{"formula": "In3Ni4Sn3", "sg": "P3m1, trigonal", "xc": "DFT-PBEsol", "remark": "doubtful", "density of states within about 0.2 eV of the Fermi level [states/eV per atom]": 0.422}
{"formula": "A15 Cr3Rh", "case": "strained +4.5% in shear between [110] and [001]", "xc": "r2SCAN+SOC", "density of states within about 0.2 eV of the Fermi level [states/eV per atom]": 1.502}
{"formula": "PSc", "sg": "P-6m2, hexagonal", "case": "-3% axial strain in the [11-20] direction", "xc": "mTASK", "density of states within about 0.2 eV of the Fermi level [states/eV per atom]": 0.030}
{"formula": "Ga2Mn3Si", "sg": "Cmmm, orthorhombic", "case": "in the Mn3Al2Si lattice", "xc": "DFT-r2SCAN", "density of states within about 0.2 eV of the Fermi level [states/eV per atom]": 0.422, "spin polarisation near the Fermi level [%]": -19.94, "shear modulus (Hill average) [GPa]": 77.66, "Young's modulus (Hill average) [GPa]": 195.3, "largest spin moment on one atom [μB]": 2.751, "Poisson's ratio (Hill average)": 0.257}
{"formula": "Al3Ni3Ru2Si2", "sg": "Amm2, orthorhombic", "case": "under biaxial strain of +1% in the (001) plane", "xc": "HISS", "density of states within about 0.2 eV of the Fermi level [states/eV per atom]": 0.170, "energy relative to the unstrained cell [meV/atom]": 3.195, "mean in-plane stress, positive in tension [GPa]": 4.256}
{"formula": "NbRu2Ta3W2", "sg": "Pmm2, orthorhombic", "xc": "r2SCAN+rVV10", "density of states within about 0.2 eV of the Fermi level [states/eV per atom]": 0.368}
{"formula": "B19 AuTi martensite", "case": "+1.5% axial strain in the [010] direction", "xc": "LDA (VWN)", "density of states within about 0.2 eV of the Fermi level [states/eV per atom]": 1.205, "mean Fermi velocity [10⁵ m/s]": 2.522, "spin polarisation near the Fermi level [%]": 4.58, "largest spin moment on one atom [μB]": 0.418, "experimental value": "unstrained AuTi (orthorhombic Pmma): ordered moment = 0.15 μB (for Ti, neutron diffraction)"}
{"formula": "TaTi", "sg": "P4/nmm, tetragonal", "case": "under biaxial strain of +3% in the (100) plane", "xc": "BEEF-vdW", "density of states within about 0.2 eV of the Fermi level [states/eV per atom]": 1.994, "mean Fermi velocity [10⁵ m/s]": 3.002, "energy relative to the unstrained cell [meV/atom]": 13.44, "mean in-plane stress, positive in tension [GPa]": 3.616}
{"formula": "Al2AsGa2N3", "sg": "P3m1, trigonal", "case": "ε = -3.6% along [0001], all other strain components zero", "xc": "DFT-HSE06", "density of states within about 0.2 eV of the Fermi level [states/eV per atom]": 0.051}
{"formula": "Sc2TiCu", "sg": "P4/mmm", "xc": "rSCAN", "density of states within about 0.2 eV of the Fermi level [states/eV per atom]": 1.139, "mean Fermi velocity [10⁵ m/s]": 2.435}
{"formula": "Cr3Nb2", "sg": "I4/mmm, tetragonal", "xc": "DFT-PBEsol", "density of states within about 0.2 eV of the Fermi level [states/eV per atom]": 0.692}
{"formula": "CoGeMnRh", "sg": "F-43m, cubic", "case": "ε = +2% along [111], all other strain components zero", "xc": "DFT-HSE06", "density of states within about 0.2 eV of the Fermi level [states/eV per atom]": 0.262, "spin polarisation near the Fermi level [%]": 36.42, "largest spin moment on one atom [μB]": 3.892}